{"compound": "Ca3SrTa2O9", "space_group": "P63/m, hexagonal", "method": "DFT (PBEsol)", "formation enthalpy [eV/atom]": -3.10}
{"compound": "MoNi5", "space_group": "Cmmm, orthorhombic", "method": "DFT-LDA", "mean density of states in a window of roughly ±0.2 eV centred on EF [states/eV per atom]": 0.857}
{"compound": "CuAl2-type Ta2Ni", "space_group": "I4/mcm, tetragonal", "system": "-2% equibiaxial strain in (100)", "experiment": "unstrained Ta2Ni (I4/mcm): volume 15.69 Å³/atom (diffraction)", "method": "SevenNet-l3i5 (machine-learned potential)", "mean atomic volume [Å³/atom]": 15.5}
{"compound": "NbTiSi", "space_group": "I4/mmm", "method": "HSE06 hybrid DFT", "mean atomic volume [Å³/atom]": 15.6}
{"compound": "zinc-blende ZnTe", "system": "+2.25% equibiaxial strain in (111)", "experiment": "unstrained ZnTe (F-43m): volume 28.22 Å³/atom (diffraction)", "method": "DFT-LDA", "mean atomic volume [Å³/atom]": 27.5}
{"compound": "PbAl2S4", "space_group": "I422, tetragonal", "method": "PET-OMat-S (machine-learned potential)", "remark": "without LO-TO splitting", "top zone-centre optical mode [cm^-1]": 492}
{"compound": "Ge2NiH6", "space_group": "P-3m1, trigonal", "method": "rVV10", "mean atomic volume [Å³/atom]": 10.1}
{"compound": "Cd3Zn3S5Se", "space_group": "P3m1, trigonal", "method": "DFT-LDA", "remark": "doubtful: it includes the strain energy of another functional's geometry", "formation enthalpy [eV/atom]": -0.73}